Simulation summary

Compound; Symmetry; System; Functional; Remark; Result; measured
Co2Pt3Ni2; I4mm; +2.4% uniaxial strain along [110], other dimensions held; DFT (r2SCAN); -; magnetization M 0.95 μB per atom; -
VS2; P-3m1, No. 164; using the SeS2 cell parameters; sX-LDA; -; largest on-site spin moment 1.700 μ_B; -
YFeC2; P4/nmm, No. 129; -; rVV10; -; volume 11.7 A^3/atom; -
C16H24Cl2N2O4; P-1, No. 2; -; HISS; -; computed bandgap energy 2.95 eV; -
Sr5Ca; P4/mmm, No. 123; -; WC; -; formation enthalpy -0.02 eV atom⁻¹; -
K4Ge4As2SbP; Cm, No. 8; -; DFT (r2SCAN); -; formation enthalpy -0.36 eV atom⁻¹; -
S; C2/c, No. 15; -0.75% biaxial strain parallel to (100); HSE06+D3; -; "a 12.92 angstrom; cell length b 10.45 angstrom; lattice parameter c 8.646 angstrom; volumetric mass density 1.913 g/cm³; mean distance to the closest neighbouring atom 2.027 angstrom; minimum distance from S to its nearest neighbors 2.020 angstrom"; unstrained S (octahedral (orthorhombic), Fddd): density = 2.07 g/cm³ (273 K)
Ca2Pd3Ga; R-3m, No. 166; -; DFT (r2SCAN); -; "a 5.626 angstrom; lattice parameter c 12.31 angstrom; volumetric mass density 6.928 g/cm³; mean distance to the closest neighbouring atom 2.745 angstrom"; a = 5.633, c = 12.3 Å (Y2Rh3Ge type, single crystal, 298 K, single-crystal X-ray diffraction)
A15 V3Pd; Pm-3n; -; DFT (PBEsol); -; volume 13.4 A^3/atom; volume = 14.07 Å³/atom (diffraction)
DyPdAl2; Cmcm; -; MACE-MPA-0 (machine-learned potential); without LO-TO splitting; highest Γ-point phonon frequency 322 1/cm; -
Mn3IrCu2Al3; P-62m, No. 189; at 12 GPa; DFT (r2SCAN); -; "density of states N(E) averaged over approximately E_F ± 0.2 eV 0.414 states/eV per atom; degree of spin polarisation around E_F -36.00 %; largest on-site spin moment 3.600 μ_B"; -
SiSSe; P2_1/c, No. 14; [001] axis strained uniaxially by -1%; LC-ωPBE; -; "computed lowest direct bandgap 8.919 eV; median photon energy of the optical transitions 13.01 eV"; -